Relaxed structures from a DFT study of InGaZnO4 (R3m) with Mn on 11.1% of the Zn sites (1.4×10²¹ cm⁻³); crystal with Ga and Zn in separate layers, periodic array of neutral dopants, at the undoped r2SCAN lattice

They can include metastable forms, forms that only their symmetry keeps from distorting, and reference structures, such as a clean host or a free molecule. Many lattices were held, and may come from another functional.

A doped cell (9 Ga, 9 In, 1 Mn, 36 O and 8 Zn atoms, net moment 5 μB), relaxed in r2SCAN on the undoped crystal's lattice:
63
Lattice="-4.966 8.6013 0 9.932 0 0 4.966 -0.9557 -8.5883" pbc="T T T"
Mn 4.97 4.772 -8.575
O 4.969 0.954 -8.037
O 8.28 0.953 -8.03
O 11.591 0.953 -8.03
O 3.252 3.783 -8.019
O 6.688 3.784 -8.019
O 9.936 3.82 -8.032
O 1.66 6.686 -8.033
O 8.279 6.685 -8.033
O 4.969 6.756 -8.022
O 4.969 4.776 -6.157
Ga 4.97 0.951 -6.061
Ga 8.28 0.952 -6.06
Ga 11.591 0.952 -6.06
O 3.317 1.899 -6.062
O 6.623 1.9 -6.062
O 9.936 1.907 -6.084
Ga 3.302 3.812 -6.06
Ga 6.637 3.812 -6.06
Ga 9.936 3.819 -6.063
O 1.654 4.781 -6.059
O 8.286 4.781 -6.059
Ga 1.658 6.689 -6.06
Ga 4.969 6.702 -6.059
Ga 8.281 6.689 -6.06
O 0.004 7.644 -6.081
O 3.308 7.646 -6.064
O 6.632 7.646 -6.064
O 1.654 0.955 -4.105
O 4.971 0.951 -4.104
O 8.286 0.954 -4.105
O 0.005 3.808 -4.11
O 3.33 3.825 -4.114
O 6.61 3.825 -4.115
O -1.652 6.693 -4.108
O 1.66 6.692 -4.108
O 4.97 6.673 -4.113
In 1.662 4.775 -3.058
In 8.279 4.775 -3.059
In 3.316 1.908 -3.043
In 6.625 1.908 -3.043
In 9.936 1.907 -3.033
In 4.97 4.775 -3.02
In 0.004 7.645 -3.042
In 3.315 7.642 -3.044
In 6.625 7.643 -3.043
O 3.312 -0.002 -1.982
O 6.628 -0.003 -1.982
O 9.935 -0.009 -1.979
O 1.663 2.868 -1.986
O 4.97 2.861 -1.976
O 8.277 2.868 -1.985
O 0.004 5.727 -2.006
O 3.312 5.732 -1.983
O 6.629 5.733 -1.982
Zn 3.305 0.01 -0.016
Zn 6.634 0.009 -0.015
Zn 1.665 2.849 -0.018
Zn 8.273 2.849 -0.017
Zn 4.97 2.861 -0.004
Zn 3.329 5.734 -0.015
Zn 6.612 5.734 -0.015
Zn 4.97 8.597 -0.008

A doped cell at another concentration (4 Ga, 4 In, 1 Mn, 16 O and 3 Zn atoms, net moment 5 μB), relaxed in r2SCAN on the undoped crystal's lattice:
28
Lattice="-3.3106 5.7342 0 6.6213 0 0 0 -3.8228 -8.5883" pbc="T T T"
Mn 3.314 -3.816 -8.584
O 0.005 -1.908 -8.031
O 3.315 -1.848 -8.01
O -1.701 0.93 -8.01
O 1.709 0.931 -8.01
Ga 0.006 -1.91 -6.057
Ga 3.316 -1.901 -6.053
Ga -1.657 0.953 -6.054
Ga 1.667 0.953 -6.054
O 0.005 1.914 -6.139
O 1.652 -0.958 -6.044
O 4.98 -0.958 -6.043
O 3.316 1.921 -6.044
O 1.643 0.966 -4.109
O 4.988 0.967 -4.109
O 0.004 3.806 -4.109
O 3.315 3.823 -4.098
In 1.657 -0.957 -3.056
In 4.973 -0.956 -3.056
In 3.315 1.916 -3.058
In 0.005 1.913 -3.015
O 0.005 -0.003 -1.979
O 3.315 0.001 -2.02
O -1.653 2.869 -1.978
O 1.664 2.87 -1.978
Zn 0.004 0.004 -0.014
Zn -1.651 2.871 -0.014
Zn 1.66 2.873 -0.014
